compound	space group	functional	remark	bulk modulus [GPa]	measured
In2 Lu1 N4 Sc1	P2/m, #10	DFT (PBEsol)	-	189	-
F8 Hf1 Th1	I4̄m2, #119	DFT (PBEsol)	-	61	-
S4 Sn1 Y2	C2/m, #12	MACE-MPA-0 (machine-learned potential)	-	50	-
CsPN2	Fd-3m	DFT-LDA	-	184	-
Mo1 O6 W1	P1̄, #2	PET-OMat-S (machine-learned potential)	-	39	-
Au4 La1	I4/mmm, #139	r2SCAN meta-GGA	-	105	-
Al1 Ba2 Ga1 Ge2 Zn4	Amm2, #38	DFT (PBEsol)	-	59	-
S3 Ta1 Te1 Zr1	P3m1, #156	rVV10	-	46	-
Co1 Ta2 W1	Fm3̄m, #225	DFT (PBEsol)	-	240	-
A15 Mo₃Al	-	DFT (PBEsol)	-	240	-
S3 Se3 Sn2 Zr1	P3m1, #156	rVV10	-	35	-
Ga1 Ir2 Zr1	P4/mmm, #123	MACE-MPA-0 (machine-learned potential)	-	202	-
Mo2Pt3Ni	P-6m2	r2SCAN meta-GGA	-	265	-
C1 Ge1 Sn2	P6₃mc, #186	PET-MAD-S 1.6 (machine-learned potential)	-	72	-
Ru5 Si4 Ta1	P4/mmm, #123	SevenNet-0 (machine-learned potential)	-	271	-
Rh2 Sr1 Zr1	P4/mmm, #123	PET-OMat-S (machine-learned potential)	-	93	-
Al4 Ge1 O10 Si1	Amm2, #38	rigid-ion Morse (force field)	doubtful: it relaxed to a cell whose proportions differ from the given one's by over 8%	198	-
N3 Ti1 V1 Zr1	Imm2, #44	MACE-MPA-0 (machine-learned potential)	-	236	-
Pd1 Te2	P3̄m1, #164	DFT (PBEsol)	-	70	bulk modulus = 62.9 GPa (trigonal layered CdI2-type, powder, 300 K, high-pressure XRD)
Cu1 Fr5 O2 Te1	P4/mmm, #123	DFT (PBEsol)	-	20	-
Ag1 In1 Ni4	Cmmm, #65	HSE06 hybrid DFT	-	154	-
Al1 Ga1 Hf1	P4/nmm, #129	MACE-MPA-0 (machine-learned potential)	-	110	-
B2 Ca1 O6 Zr1	R3̄c, #167	DFT (PBEsol)	-	118	-
Bi1 Eu2 Sb2	Immm, #71	MACE-MPA-0 (machine-learned potential)	-	44	-